DFT results

Calculations on C3 Ta2 Zr1 (space group No. 71) with PET-OMAD-S (machine-learned potential) yield a volume of 11 Å³ per atom.

Calculations on anatase TiO2 (space group No. 141) with DFT (LDA) yield a volume of 11 Å³ per atom. Measurements on it find a volume of 11.36 Å³/atom (diffraction).

With PET-OMAD-S (machine-learned potential), we obtain for Hf2 N2 S1 (space group No. 164) (at a pressure of 12 GPa) a volume of 13 Å³ per atom.

With PBE+D3(BJ), we obtain for zinc-blende ZnS (space group F-43m) (-2.4% uniaxial strain along [111]) a volume of 20 Å³ per atom. Experiment gives unstrained ZnS (F-43m) a volume of 20.51 Å³/atom (diffraction).

With rev-vdW-DF2, we obtain for Ca1 Ge2 (space group No. 139) a volume of 24 Å³ per atom.

Calculations on rock-salt AgBr (space group Fm-3m) (at 6 GPa) with PBE+D3(BJ) yield a volume of 22 Å³ per atom. Experimentally, AgBr (Fm-3m) at ambient pressure has a volume of 24.04 Å³/atom (diffraction).

Calculations on C2 N1 Ta1 Zr2 (space group No. 164) with DFT (LDA) yield a volume of 12 Å³ per atom.

With DFT (r2SCAN), we obtain for rock salt BaS ((001) in-plane biaxial strain of -0.5%) a volume of 33 Å³ per atom. Measurements on unstrained BaS (Fm-3m) find a volume of 32.58 Å³/atom (diffraction).

Calculations on zinc blende BeTe (uniaxial [111] strain of -1%) with CHGNet 0.3.0+D3(BJ) (machine-learned potential) yield a volume of 22 Å³ per atom.

With DFT-PBEsol, we obtain for plattnerite (PbO2) a volume of 14 Å³ per atom. When it is measured, the volume is 13.88 Å³/atom (diffraction).

With DFT (LDA), we obtain for KLaO2 (space group R-3m) a volume of 18 Å³ per atom. Experiment gives KLaO2 (R-3m) a volume of 18.49 Å³/atom (diffraction).

Calculations on Hf1 N2 Ta1 (space group No. 187) with WC yield a volume of 11 Å³ per atom.

Calculations on zinc-blende GaP (space group F-43m) with DFT-PBEsol yield a volume of 20 Å³ per atom. Experiment gives GaP (F-43m) a volume of 20.24 Å³/atom (diffraction).

Calculations on rock salt LiCl (space group No. 225) with MACE-MPA-0 (machine-learned potential) yield a volume of 17 Å³ per atom. In experiments on LiCl (Fm-3m), the volume is 17.00 Å³/atom (diffraction).

Calculations on C (space group Fd-3m) (-0.8% biaxial strain in the (001) plane) with LCBOP (force field) yield a volume of 6 Å³ per atom. Measurements on unstrained C (Fd-3m) find a volume of 5.67 Å³/atom (313 K, diffraction).

With DFT-PBEsol, we obtain for TaWMoRu (space group F-43m) a volume of 15 Å³ per atom.

With SevenNet-l3i5 (machine-learned potential), we obtain for zinc blende SiC ((110) in-plane biaxial strain of +1%) a volume of 11 Å³ per atom. In the lab, unstrained SiC (F-43m) shows a volume of 10.35 Å³/atom (diffraction).

Calculations on KMgH3 (space group Pm-3m) with SCAN yield a volume of 13 Å³ per atom. Experiment gives it a volume of 13.04 Å³/atom (diffraction).

Calculations on As1 B2 N1 (space group No. 115) with DFT-PBEsol yield a volume of 9 Å³ per atom.

With RPBE+D3, we obtain for CaZn2P2 (space group P-3m1) (-3% uniaxial strain along [0001]) a volume of 19 Å³ per atom. Experiment gives unstrained CaZn2P2 (P-3m1) a volume of 19.31 Å³/atom (diffraction).

With DFT (LDA), we obtain for α-NiS (space group No. 194) (at a pressure of 15 GPa) a volume of 12 Å³ per atom. Measurements on NiS (P63/mmc) at ambient pressure find a volume of 13.71 Å³/atom (300 K, diffraction).

With PBEsol+U, we obtain for N2 Si1 Zn1 (space group No. 156) ((0001) in-plane biaxial strain of -1%) a volume of 10 Å³ per atom.

Calculations on antifluorite Li2Se (at a pressure of 3 GPa) with r²SCAN+D4 yield a volume of 16 Å³ per atom. In experiments on Li2Se (Fm-3m) at ambient pressure, the volume is 18.05 Å³/atom (diffraction).

With PET-OMAD-S (machine-learned potential), we obtain for As4 Br1 K1 O6 (space group No. 191) a volume of 18 Å³ per atom. As measured, As4 Br1 K1 O6 (P6/mmm) has a volume of 17.86 Å³/atom (diffraction).